First-principles data

Compound; Space group; Case; Functional; Remark; Result; experimental value
Ag3VO4; C2/c; -; PBEsol; doubtful; "average high-frequency dielectric constant 7.007; polarization-averaged long-wavelength refractive index 2.647"; -
NaBiZr2O6; R3; -; r²SCAN+D3(BJ)-ATM; -; "average high-frequency dielectric constant 4.765; polarization-averaged long-wavelength refractive index 2.183; birefringence (ne − no) -0.100"; -
ordered Ba0.5Sr0.5F2; P4/nmm, no. 129; -; PBE; -; "average high-frequency dielectric constant 2.328; polarization-averaged long-wavelength refractive index 1.526; birefringence (ne − no) 0.002"; -
Zn3SeTe2; I-4m2, no. 119; [001] axis strained uniaxially by +1.2%; PBEsol; doubtful; average high-frequency dielectric constant 8.691; -
CuBr-IV; P4/nmm, no. 129; biaxially strained by +2.25% in the (001) plane; PBE+D4; doubtful: the cell may not be fully relaxed; "average high-frequency dielectric constant 5.542; polarization-averaged long-wavelength refractive index 2.354"; "unstrained CuBr (F-43m): electronic permittivity 4.08 (square of refractive index); unstrained CuBr (cubic, F-43m): refractive index 2.116 (at 589 nm)"
zinc blende BP; F-43m, no. 216; -; PBE; -; "average high-frequency dielectric constant 9.159; polarization-averaged long-wavelength refractive index 3.026; birefringence (ne − no) 0.000"; electronic permittivity 7.8 (300 K), refractive index 3 (at 632.8 nm, 298 K, Brewster angle)
LiCl; P63mc, no. 186; [0001] axis strained uniaxially by -0.8%; PBEsol; -; average high-frequency dielectric constant 2.496; unstrained LiCl (Fm-3m): electronic permittivity 2.75
wurtzite CdS; P63mc, no. 186; pressure: 2 GPa; PBE; doubtful; "average high-frequency dielectric constant 6.092; polarization-averaged long-wavelength refractive index 2.468"; "CdS (greenockite, P63mc) at ambient pressure: refractive index 2.5; CdS (hexagonal, P63mc) at ambient pressure: electronic permittivity 5.3 (298 K)"
cubic BaF2; -; [111] axis strained uniaxially by +0.8%; LDA; -; average high-frequency dielectric constant 2.370; unstrained BaF2 (Fm-3m): electronic permittivity 2.16
SnSSe; P-3m1, no. 164; -2.4% equibiaxial strain in (0001), other strain components zero; PBE+D3(BJ); doubtful; average high-frequency dielectric constant 10.46; -
ordered AgCl0.25I0.75; P3m1, no. 156; -; PBE+D3(BJ); doubtful; average high-frequency dielectric constant 5.335; -
Al2GaAs3; I-4m2, no. 119; +2% equibiaxial strain in (001), other strain components zero; PBE; doubtful; average high-frequency dielectric constant 11.84; -
TiSiO4; Cmmm, no. 65; biaxially strained by -0.8% in the (001) plane; PBE; doubtful; average high-frequency dielectric constant 5.721; -
Se; P3121; +4.5% biaxial strain in the (0001) plane, other dimensions held; PBE+D3(BJ); doubtful; average high-frequency dielectric constant 14.98; unstrained Se (P3121): electronic permittivity 6.6 (in the basal plane, crystalline, infrared)
PdBr2; C2/c; +3.6% shear strain between [001] and [010]; PBE+D3(BJ); doubtful; "average high-frequency dielectric constant 7.064; polarization-averaged long-wavelength refractive index 2.658"; -
zinc blende ZnSe; F-43m, no. 216; biaxially strained by +2% in the (111) plane; PBE; doubtful; "average high-frequency dielectric constant 7.531; polarization-averaged long-wavelength refractive index 2.744"; unstrained ZnSe (F-43m): electronic permittivity 5.9, refractive index 2.44 (at 2300 nm)
Zn2CdSSe2; P3m1, no. 156; -; r2SCAN; -; average high-frequency dielectric constant 6.103; -
B6P; R-3m, no. 166; -; LDA; -; "average high-frequency dielectric constant 7.532; polarization-averaged long-wavelength refractive index 2.744; birefringence (ne − no) 0.006"; refractive index 2.8 (at 589 nm, in the basal plane, 300 K)
HgTe; P3221, no. 154; +1% equibiaxial strain in (0001), other strain components zero; PBE; doubtful; "average high-frequency dielectric constant 13.19; polarization-averaged long-wavelength refractive index 3.632"; "unstrained HgTe (F-43m): refractive index 3.7; unstrained HgTe (zincblende, F-43m): electronic permittivity 15.2 (77 K)"
Zn5S2Se2Te; I-4m2; -; PBEsol; doubtful; "average high-frequency dielectric constant 7.403; polarization-averaged long-wavelength refractive index 2.721"; -
cubic SnSrO3; Pm-3m, no. 221; [001] axis strained uniaxially by +2%; PBE; -; "average high-frequency dielectric constant 4.508; polarization-averaged long-wavelength refractive index 2.123"; -
ordered WS1.5Se0.5; P3m1, no. 156; biaxially strained by +1% in the (0001) plane; PBE+D3(BJ); doubtful; "average high-frequency dielectric constant 12.17; polarization-averaged long-wavelength refractive index 3.488"; -
MoSeTe; R3m, no. 160; -; LDA; -; "average high-frequency dielectric constant 16.90; polarization-averaged long-wavelength refractive index 4.111"; -
zinc-blende AlP; F-43m; -0.8% uniaxial strain along [110]; PBE; -; "average high-frequency dielectric constant 8.077; polarization-averaged long-wavelength refractive index 2.842"; "unstrained AlP (F-43m): electronic permittivity 7.54; unstrained AlP (zincblende, F-43m): refractive index 3 (300 K)"
CdPbS2; Pmmn; on the lattice of MgPbS2; PBEsol; doubtful; "average high-frequency dielectric constant 13.43; polarization-averaged long-wavelength refractive index 3.665"; -
SrSe; Fm-3m, no. 225; -; LDA; -; "average high-frequency dielectric constant 5.564; polarization-averaged long-wavelength refractive index 2.359; birefringence (ne − no) 0.000"; electronic permittivity 4.33 (rock salt (B1)), refractive index 2.252 (at 540 nm)
Sn2LaKO6; P4/mmm, no. 123; -; PBEsol; -; "average high-frequency dielectric constant 4.608; polarization-averaged long-wavelength refractive index 2.147; birefringence (ne − no) -0.020"; -
InGaAl2N4; P3m1; +3% uniaxial strain along [0001]; LDA; doubtful; "average high-frequency dielectric constant 6.077; polarization-averaged long-wavelength refractive index 2.465"; -
ZnTe; F-43m, no. 216; [110] axis strained uniaxially by -1.5%; PBE; doubtful; average high-frequency dielectric constant 9.037; unstrained ZnTe (F-43m): electronic permittivity 7.3 (optical dielectric constant)
rutile HfO2; P42/mnm, no. 136; [100] axis strained uniaxially by +2.4%; r2SCAN; -; average high-frequency dielectric constant 4.366; unstrained HfO2 (phase not stated): electronic permittivity 4 (refractive index squared)
ordered Mg0.5Cd0.25Zn0.25O; Pm, no. 6; biaxially strained by -2% in the (001) plane; PBEsol; doubtful; "average high-frequency dielectric constant 4.148; polarization-averaged long-wavelength refractive index 2.037"; -
wurtzite AlSb; P63mc, no. 186; biaxially strained by -2.25% in the (10-10) plane; PBEsol; doubtful; average high-frequency dielectric constant 11.59; unstrained AlSb (F-43m): electronic permittivity 10.24